Calculated properties

compound  symmetry  system  experiment  functional  result
Zn3BeTe4  P63mc  -  -  r2SCAN+rVV10, harmonic  lowest optical phonon at Γ (negative if imaginary) by r2SCAN 45 cm⁻¹; highest phonon at Γ without the LO shift by r2SCAN 438 cm⁻¹; lowest phonon among the waves that double the cell (negative if imaginary) by r2SCAN 37 cm⁻¹; most imaginary phonon (negative, or 0 if there is none) by r2SCAN 0 cm⁻¹; top of the phonon spectrum by r2SCAN 445 cm⁻¹; mean phonon frequency by r2SCAN 164 cm⁻¹
NaSrTaSiO6  F-43m  -  -  DFT (r2SCAN)  density 6.42 g/cm³; energy above competing phases 97 meV/atom; cohesive energy 6.24 eV/atom
MnP-type ZrTe  -  (1 1 1) surface  -  DFT (r2SCAN)  work function 3.07 eV
wadeite-type K2TiSi3O9  -  -  volume = 13.14 Å³/atom (diffraction)  hybrid DFT (HSE06)  volume 13.3 Å³/atom
Mg7Mn8Sc4O21  C2/m  -  -  hybrid DFT (HSE06)  volume 10.8 Å³/atom
Al2WO6  P-31m  -  -  DFT (r2SCAN)  bulk modulus 270 GPa
NaSnP  P3m1  -  -  hybrid DFT (HSE06)  theoretical least direct gap 1.92 eV
Ba3Mg2Ir4  Amm2  -  -  DFT (PBEsol)  net magnetic moment 0.00 μB/atom